Benchmark for C4H12CuN8 (P-1)

Volume
- calculated, r2SCAN+rVV10: 8.65 Å³/atom
- lab: 9.36 Å³/atom (293 K, diffraction)